crystal, symmetry, case, experimental value, functional, remark, result
MoN₂W, #164, -, -, PBEsol, -, cell parameter a 2.832 angstrom; unit cell dimension c 5.696 angstrom; density 12.92 g/cm3; average nearest-neighbor distance 2.166 angstrom; min. Mo–1NN distance 2.172 angstrom; longest Mo bond length in the first coordination shell 2.172 angstrom
hcp Y, P63/mmc, -, -, LDA, -, "density of states within about 0.2 eV of the Fermi energy 1.901 states/eV per atom; average electron speed at the Fermi level 2.602 10⁵ m/s; unscreened plasma energy averaged over polarisation directions 4.447 eV; bare in-plane plasma frequency ωp,ab 3.788 eV; intraband plasma energy for polarisation parallel to the c axis 5.534 eV; orientationally averaged ρλ figure of merit 8.939 10⁻¹⁶ Ω m²"
MoS₉W₂, #65, -, -, PBE, -, volume per atom 28 A^3/atom
hexagonal La₂O₃, -, -, "a = 3.938, c = 6.142 Å (hexagonal), density 6.5 g/cm³", PBE, -, cell parameter a 3.938 angstrom; unit cell dimension c 6.182 angstrom; density 6.517 g/cm3; average nearest-neighbor distance 2.443 angstrom
ScGaAl2N4, P4mm, -, -, PET-OMat-S (machine-learned potential), -, elastic constant C44 189.9 GPa; Poisson's ratio (Hill) 0.206; longitudinal sound velocity vl (polycrystalline) 9.277 km/s; vt (polycrystal) 5.644 km/s; Debye characteristic temperature from elastic data 871.5 K
Al₅Co, #123, -, -, PBE, -, density 3.616 g/cm3; average nearest-neighbor distance 2.639 angstrom; cell parameter a 2.802 angstrom; unit cell dimension c 11.34 angstrom; ⟨d⟩ from the Co site to its 12 NNs 2.585 angstrom
HfTiNb2N4, Pmm2, +1.5% biaxial strain in the (001) plane, -, PBEsol, -, cell parameter a 3.128 angstrom; unit cell dimension b 4.438 angstrom; unit cell dimension c 6.136 angstrom; density 9.130 g/cm3; average nearest-neighbor distance 2.170 angstrom; min. Nb–1NN distance 2.191 angstrom
NbReTe₄, #187, -, -, MS2, doubtful: it includes the strain energy of another functional's geometry, formation energy per atom -0.2 eV per atom
MoVN2, P4/mmm, on the lattice of ZrVN2, -, PBEsol, -, average nearest-neighbor distance 2.178 angstrom; ⟨d⟩ from the Mo site to its 6 NNs 2.181 angstrom
Ga2BAs3, P3m1, -, -, PBE, -, cell parameter a 3.849 angstrom; unit cell dimension c 9.529 angstrom; density 5.094 g/cm3; average nearest-neighbor distance 2.283 angstrom
SrFe2TiO6, R3, -, -, TPSS, -, highest spin magnetic moment among all atomic sites 3.703 μB
lanarkite (O₅Pb₂S), -, -3% [010] uniaxial strain, unstrained O5Pb2S (C2/m): volume 15.39 Å³/atom (diffraction), r2SCAN+rVV10, -, volume per atom 15 A^3/atom